| formula | space group | system | functional | remark | result | experimental value |
|---|---|---|---|---|---|---|
| tetragonal Mg4ZnGa | #97 | - | DFT (PBEsol) | - | average DOS within approximately ±0.2 eV of the Fermi level 0.390 states/eV per atom; arithmetic mean of the Voigt and Reuss shear moduli 14.06 GPa; Young's modulus (Voigt–Reuss–Hill average) 38.43 GPa; elastic constant C11 61.09 GPa; elastic constant C12 50.54 GPa; elastic constant C13 35.93 GPa | - |
| cubic HfRhCuAl | #216 | - | MS0 | - | average DOS within approximately ±0.2 eV of the Fermi level 0.556 states/eV per atom; average Fermi velocity 4.442 10⁵ m/s | - |
| tetragonal Ta2Ru | #139 | - | WC | - | average DOS within approximately ±0.2 eV of the Fermi level 0.868 states/eV per atom; average Fermi velocity 3.950 10⁵ m/s | - |
| RbNiSe2 | I-4m2 | - | DFT (PBEsol) | - | average DOS within approximately ±0.2 eV of the Fermi level 0.716 states/eV per atom; average Fermi velocity 3.870 10⁵ m/s; arithmetic mean of the Voigt and Reuss shear moduli 22.31 GPa; Young's modulus (Voigt–Reuss–Hill average) 55.23 GPa; elastic constant C11 87.93 GPa; elastic constant C12 11.73 GPa | - |
| tetragonal ScAlSi | #139 | cell parameters taken from ScAlGe | rVV10 | - | average DOS within approximately ±0.2 eV of the Fermi level 0.451 states/eV per atom | - |
| NbSiP | P4/nmm | +4.5% shear strain between [001] and [110] | DFT (r2SCAN) | - | average DOS within approximately ±0.2 eV of the Fermi level 0.177 states/eV per atom; strain-induced change in total energy 4.108 meV atom⁻¹; tangential stress 2.778 GPa | - |
| Hf2ZrAgN | P4/mmm | - | hybrid DFT (HSE06) | - | average DOS within approximately ±0.2 eV of the Fermi level 0.338 states/eV per atom | - |
| BaCu2Ga2 | I4/mmm | - | DFT (r2SCAN) | - | average DOS within approximately ±0.2 eV of the Fermi level 0.467 states/eV per atom; isotropically averaged Drude plasma energy 5.314 eV; Drude ħω_p (ab-plane component) 5.968 eV; intraband plasma frequency ω_p (E ∥ c) 3.670 eV; product of resistivity and electron mean free path, averaged over directions 12.94 10⁻¹⁶ Ω m²; bulk resistivity × MFP, basal plane 10.35 10⁻¹⁶ Ω m² | - |
| gamma′-Ni3Al | #221 | (110) biaxial strain, ε_∥ = +3.6%, ε_⊥ = 0 | r2SCAN+rVV10 | - | average DOS within approximately ±0.2 eV of the Fermi level 0.621 states/eV per atom; average Fermi velocity 2.924 10⁵ m/s; spin polarization near E_F -63.17 %; largest on-site spin moment 0.351 μB | unstrained Ni3Al (cubic Cu3Au type (L1_2), Pm-3m): ordered moment 0.075 μB (for Ni, magnetisation) |
| tetragonal Y3Ni2Cu | #123 | - | hybrid DFT (HSE06) | - | average DOS within approximately ±0.2 eV of the Fermi level 0.500 states/eV per atom | - |
| NbMoN | P4/nmm | - | DFT (r2SCAN) | - | average DOS within approximately ±0.2 eV of the Fermi level 0.292 states/eV per atom; isotropically averaged Drude plasma energy 5.568 eV; Drude ħω_p (ab-plane component) 6.615 eV; product of resistivity and electron mean free path, averaged over directions 12.40 10⁻¹⁶ Ω m²; bulk resistivity × MFP, basal plane 8.872 10⁻¹⁶ Ω m²; c-axis resistivity–mean free path product 60.44 10⁻¹⁶ Ω m² | - |
| trigonal Ta2SiGe3 | #156 | - | DFT (PBEsol) | - | average DOS within approximately ±0.2 eV of the Fermi level 0.801 states/eV per atom | - |
| rhombohedral La2PtTe | #166 | - | HISS | - | average DOS within approximately ±0.2 eV of the Fermi level 0.398 states/eV per atom; average Fermi velocity 2.935 10⁵ m/s; arithmetic mean of the Voigt and Reuss shear moduli 21.42 GPa; Young's modulus (Voigt–Reuss–Hill average) 57.66 GPa; elastic constant C11 91.49 GPa; elastic constant C12 42.53 GPa | - |
| HfRuRh2B | P4/mmm | - | DFT (r2SCAN) | - | average DOS within approximately ±0.2 eV of the Fermi level 0.560 states/eV per atom; isotropically averaged Drude plasma energy 3.529 eV; Drude ħω_p (ab-plane component) 3.071 eV; intraband plasma frequency ω_p (E ∥ c) 4.301 eV; product of resistivity and electron mean free path, averaged over directions 13.85 10⁻¹⁶ Ω m²; bulk resistivity × MFP, basal plane 18.10 10⁻¹⁶ Ω m² | - |
| tetragonal MgLa3Y2 | #123 | under uniaxial strain of +1.5% in the [110] direction | optB88-vdW | - | average DOS within approximately ±0.2 eV of the Fermi level 1.456 states/eV per atom; strain-induced change in total energy 0.668 meV atom⁻¹; uniaxial stress (+ tensile, − compressive) 0.413 GPa | - |
| 1T-PtTe2 | - | under uniaxial strain of -1% in the [11-20] direction | DFT (PBEsol) | doubtful: it relaxed to a cell whose proportions differ from the given one's by over 8% | average DOS within approximately ±0.2 eV of the Fermi level 0.421 states/eV per atom; average Fermi velocity 5.801 10⁵ m/s; strain-induced change in total energy 0.973 meV atom⁻¹; uniaxial stress (+ tensile, − compressive) -1.170 GPa | - |
| BaCd2 | Fd-3m | on the lattice of BaIn2 | DFT (PBEsol) | - | average DOS within approximately ±0.2 eV of the Fermi level 0.983 states/eV per atom; isotropically averaged Drude plasma energy 4.054 eV; product of resistivity and electron mean free path, averaged over directions 12.96 10⁻¹⁶ Ω m² | - |
| orthorhombic NbGa | #63 | ε_biax = -1.5% in the (010) plane | DFT (LDA) | doubtful: the average over energy may be far from the value at the Fermi level itself, and can even change the other way | average DOS within approximately ±0.2 eV of the Fermi level 0.256 states/eV per atom | - |
| RhGa | Pm-3m | on the lattice of CoGa | MS-PBEl | - | average DOS within approximately ±0.2 eV of the Fermi level 0.276 states/eV per atom; average Fermi velocity 6.004 10⁵ m/s | - |
| rhombohedral TiTeH2 | #166 | cell parameters taken from HfTeH2 | rSCAN | - | average DOS within approximately ±0.2 eV of the Fermi level 0.173 states/eV per atom | - |
| trigonal TiV3In2C2 | #156 | - | PBEsol+SOC | - | average DOS within approximately ±0.2 eV of the Fermi level 0.620 states/eV per atom | - |
| L12 LaSn3 | Pm-3m | - | hybrid DFT (HSE06) | doubtful | average DOS within approximately ±0.2 eV of the Fermi level 0.489 states/eV per atom | - |
| TaRuNiCu | Pmmm | - | DFT (PBEsol) | - | average DOS within approximately ±0.2 eV of the Fermi level 0.242 states/eV per atom; arithmetic mean of the Voigt and Reuss shear moduli 110.8 GPa; Young's modulus (Voigt–Reuss–Hill average) 289.0 GPa; isotropically averaged Drude plasma energy 2.881 eV; product of resistivity and electron mean free path, averaged over directions 32.19 10⁻¹⁶ Ω m²; Hill-averaged Poisson ratio 0.304 | - |
| rhombohedral Hf2CGe | #160 | - | DFT (PBEsol) | - | average DOS within approximately ±0.2 eV of the Fermi level 0.405 states/eV per atom; average Fermi velocity 5.759 10⁵ m/s; arithmetic mean of the Voigt and Reuss shear moduli 103.5 GPa; Young's modulus (Voigt–Reuss–Hill average) 255.9 GPa; elastic constant C11 292.2 GPa; elastic constant C12 80.50 GPa | - |